Computed values

RPBE gives rhombohedral AgS₂Y (R3̄m) an atomic volume of 22.6 Å3/atom.

PBEsol gives Li2FeCoO4 (R-3m) (remark: doubtful: the cells may be in different spin or electronic states, so their differences needn't come from the stated change) an atomic volume of 7.9 Å3/atom.

Measurements on MoS1.5Se0.5 (alloy, P63/mmc) find an optical gap of 1.79 eV (1 layer, photoluminescence). PBE+D2 gives trigonal ordered MoS₁.₅Se₀.₅ (P3m1) (uniaxial strain ∥ [0001]: -1%) a calculated energy gap of 0.63 eV.

PET-MAD-S 1.6 (machine-learned potential) predicts that tetragonal Hg₃MgPb₂S₆ (P4/mmm) has an atomic volume of 22.7 Å3/atom.

PBE+D3(BJ) predicts that cubic ordered ZnTe₀.₇₅S₀.₂₅ (P4̄3m) has a hole effective mass mh* harmonically averaged over directions of 0.209 m₀.

MACE-MPA-0 (machine-learned potential) gives LiCa2GaO4 (P4/mmm) (remark: without LO-TO splitting) a highest-frequency Γ mode without LO–TO splitting of 560 cm^-1.

PET-MAD-S 1.6 (machine-learned potential) gives orthorhombic BaCaPd₂Si₂ (Pmm2) a VRH shear modulus G of 22.43 GPa and a modulus of elasticity (Hill average) of 60.98 GPa.

LAK gives rhombohedral BiCuF₄ (R3̄m) (pressure: 10 GPa) a calculated energy gap of 1.23 eV.

PET-OMAD-S (machine-learned potential) predicts that monoclinic AlHf₃Si₃Ti (Pm) has a VRH shear modulus G of 81.94 GPa and a modulus of elasticity (Hill average) of 204.5 GPa.

PBEsol predicts that La2ScAlO6 (I4/m) has a lattice parameter a of 5.494 Å, a lattice parameter c of 7.852 Å, a crystallographic density Dx of 6.246 g/cc, a mean NN distance of 2.030 Å, a minimum first-shell distance around Sc of 2.042 Å and a longest Sc bond length in the first coordination shell of 2.070 Å.

PBE gives monoclinic AlGa₂O₁₂P₃ (C2) a minimum first-shell distance around P of 1.537 Å and a longest P bond length in the first coordination shell of 1.548 Å.

optB88-vdW gives monoclinic Ga₂GeO₇Si (Cm) a calculated direct band gap of 2.927 eV.